How well do first-principles methods describe Tl4HfSe4 (P-1)?

### Volume
| source | value | notes |
|---|---|---|
| r2SCAN+rVV10 | 28.67 Å³/atom | calculated |
| measured | 28.61 Å³/atom | 296 K, diffraction |